formula & space group & case & experiment & theory & remark & V/N [Å³ per atom] \\
\hline
wurtzite indium antimonide & P6$_{3}$mc, hexagonal & - & InSb (F-43m): volume = 33.98 Å³/atom (diffraction) & OFR2 & - & 34 \\
TlH$_{2}$N & P2$_{1}$/m, monoclinic & under biaxial strain of +1% in the (001) plane & - & rev-vdW-DF2 & doubtful: a label or description may not fit the structure that was computed & 14 \\
Sr$_{2}$NiPtO$_{6}$ & P$\bar{3}$m1, trigonal & - & - & mBEEF & - & 13 \\
Cu$_{4}$P$_{3}$Se$_{4}$ & P$\bar{1}$, triclinic & - & - & r²SCAN & - & 20 \\
CdCl2-type cobalt chloride & - & - & volume = 21.09 Å³/atom (diffraction) & rev-vdW-DF2 & - & 20 \\
Nb$_{2}$Re$_{2}$S$_{5}$Te$_{3}$ & P3m1, trigonal & under biaxial strain of +1% in the (0001) plane & - & rev-vdW-DF2 & - & 21 \\
Y$_{3}$NiZn$_{2}$Al$_{3}$ & P$\bar{6}$2m, hexagonal & - & - & vdW-DF3-opt1 & - & 19 \\
Sc$_{2}$In$_{2}$BN$_{5}$ & R3m, rhombohedral & - & - & r²SCAN & - & 11 \\
Pt8Al & I4/mmm & - & - & GGA-PBEsol & - & 15 \\
Cs$_{2}$Na$_{2}$NiPdSe$_{4}$ & Pmm2, orthorhombic & - & - & PET-OMat-S (machine-learned potential) & - & 29 \\
TlInCl6 & C2 & - & - & PET-OMat-S+D3(BJ) (machine-learned potential) & - & 28 \\
SnGeSSe & P2$_{1}$/m, monoclinic & under biaxial strain of -2% in the (001) plane & - & rev-vdW-DF2 & - & 23 \\
C16H10ZnN4O2 & P-1 & at 2 GPa & - & r²SCAN+D3(BJ) & - & 9 \\
ZrTaNb & P3m1, trigonal & under biaxial strain of -3.6% in the (0001) plane & - & r²SCAN & - & 19 \\
TiFe$_{4}$Zn & F$\bar{4}$3m, cubic & - & - & PET-OMat-S (machine-learned potential) & - & 12 \\
Ag$_{2}$Hg$_{2}$TiS$_{4}$ & I$\bar{4}$2m, tetragonal & - & - & TM & - & 22 \\